Simulation summary

DFT (r2SCAN) gives Y2NiAl4Si2 [#12] an electronic density of states near the Fermi level (within about 0.4 eV) of 0.307 states/eV per atom. HSEsol gives a (100)-oriented RbNaSe surface [#129] (9.6-Å-thick slab) an ionization potential of 4.1 eV. DFT (r2SCAN) gives a neutral Mg vacancy defect (site 1 of 3) in Mg5Zn3O8 [#22] (32-atom supercell) an average displacement of first-nearest-neighbor atoms away from the defect site of 0.143 Å and a maximum host-atom displacement of 0.185 Å. rVV10 gives a two-dimensional structure of Sb4S2SeTe3 [#8] (1L) (remark: doubtful) an ionization potential of 6.1 eV. MN12-SX predicts that a neutral Te vacancy (site 2 of 4) in Cd6SSeTe4 [Cm] (24-atom cell) has a computed max. energy gap near E_F of 1.365 eV and a computed E_gap (HOMO-LUMO) of 1.365 eV. hybrid DFT (HSE06) predicts that a neutral Th vacancy in ThS2 [Fm-3m] (48-atom cell) has a computed max. energy gap near E_F of 2.067 eV, a total spin magnetic moment of the cell of 4 μ_B and a maximum site-projected spin moment of 0.373 μ_B. DFT (r2SCAN) predicts that La2PtAuZn4 [#38] has an electronic density of states near the Fermi level (within about 0.4 eV) of 0.540 states/eV per atom. DFT (r2SCAN) predicts that a neutral O interstitial in Gd2Ir2O7 [Fd-3m] (44-atom cell, from the pure elements) has a ΔE_f of 1.9 eV. hybrid DFT (HSE06) gives a (001)-oriented Zr5Te4 surface [#87] (7.6-Å-thick slab) (remark: doubtful: it includes the strain energy of another functional's geometry) a surface energy σ of 1.2 J/m². r2SCAN+D3(BJ)-ATM predicts that a Ga substitutional on Al (site 3 of 3) in In4Al3P5Sb2 [#8] (11.1% Ga substitution) has a computed max. energy gap near E_F of 0.963 eV and a computed E_gap (HOMO-LUMO) of 0.963 eV. WC predicts that a neutral native S interstitial in RbHS [#63] (relative to the pure elements, supercell of 24 atoms) (remark: doubtful: it includes the strain energy of another functional's geometry) has a ΔE_f of 0.3 eV. PBEsol+DMFT gives Zr2Ir2FeNiAl2 [#115] a computed energy gap of 0.0 eV. optB86b-vdW+SOC gives a (10-10)-oriented TiFeP surface [#189] (5.1-Å-thick slab) a work function φ of 3.8 eV. MGGAC predicts that VNi2Zn [#123] has an electronic density of states near the Fermi level (within about 0.4 eV) of 0.674 states/eV per atom. HISS predicts that scheelite-type BaMoO4 [#88] has a computed max. energy gap near E_F of 6.472 eV and a computed E_gap (HOMO-LUMO) of 6.472 eV. Experiment gives it a band gap of 4.43 eV (Urbach fit of absorption edge). hybrid DFT (HSE06) gives LaPtGe2 [#63] a bulk modulus K of 109 GPa. optB86b-vdW gives an Ag substitutional on Pd in Ca2PdCuP2 [#187] (on 1 of 4 sublattice sites) (remark: doubtful: it includes the strain energy of another functional's geometry) an energy of substitution of 0.8 eV. DFT-PBEsol predicts that a (110)-oriented BeCdSe2 surface [#122] (6.0-Å-thick slab) has a conduction band minimum below the vacuum level of 3.7 eV. DFT (LDA) gives a F substitutional on O in Ti6NO [#148] (on 1 of 4 sublattice sites) an electronic density of states near the Fermi level (within about 0.4 eV) of 0.761 states/eV per atom. r2SCAN+SOC predicts that a Pd substitutional on Au in Nb6RhAu [#200] (on 1 of 4 sublattice sites) has an electronic density of states near the Fermi level (within about 0.4 eV) of 0.961 states/eV per atom. hybrid DFT (HSE06) predicts that a (100)-oriented La2SnO surface [#129] (9.4-Å-thick slab) has a computed energy gap of 0.0 eV. DFT (r2SCAN) predicts that a (10-10) film of Ca2Cu3 (about 11 Å thick) has a computed energy gap of 0.0 eV. vdW-DF3-opt1 gives a Pb substitutional on Sb in Zr6RhSb2 [#157] (on 1 of 6 sublattice sites) (remark: doubtful: it includes the strain energy of another functional's geometry) an energy of substitution of 1.4 eV. DFT (LDA) predicts that InAlBP3 [#44] (remark: doubtful: it includes the strain energy of another functional's geometry) has an E_form of -0.1 eV/atom. PET-OMat-S (machine-learned potential) gives an Al substitutional on Zn in ZnNi2Se4 [#141] (on 1 of 4 sublattice sites) an energy of substitution of -0.4 eV. DFT (r2SCAN) predicts that Bi substituting for Ge in Ni2Ge [P63/mmc] (1 in 12) has an a-axis lattice constant of 4.016 Å, a c of 5.074 Å, an average nearest-neighbor distance at the 11-coordinate dopant site of 2.630 Å and a ΔV_atom/V_atom of 2.641 %. r2SCAN+D4 predicts that a two-dimensional structure of Sb2Te3 [#164] (2-layer slab) has an ionization potential of 4.9 eV. DFT-PBEsol gives a (100)-oriented AgCuIn2S4 surface [#121] (8.5-Å-thick slab) a conduction band minimum below the vacuum level of 5.3 eV. hybrid DFT (HSE06) predicts that a (001)-oriented NiTa2O6 surface [#136] (13.5-Å-thick slab) has a magnetic moment per atom of 0.2 Bohr magnetons per atom. DFT (r2SCAN) gives a S substitutional on Sb (7-fold site) in Ba5Sb4 [#14] (on 1 of 16 sublattice sites) an a-axis lattice constant of 9.975 Å, a lattice constant b of 9.125 Å, a c of 9.088 Å, an average nearest-neighbor distance at the 7-coordinate dopant site of 3.428 Å and a ΔV_atom/V_atom of -1.712 %. DFT (r2SCAN) gives La2PdAs2 [#194] an a-axis lattice constant of 4.401 Å and a c of 15.15 Å. r2SCAN+SOC gives a (10-10)-oriented BaPt3 surface [#166] (7.9-Å-thick slab) a work function φ of 3.9 eV.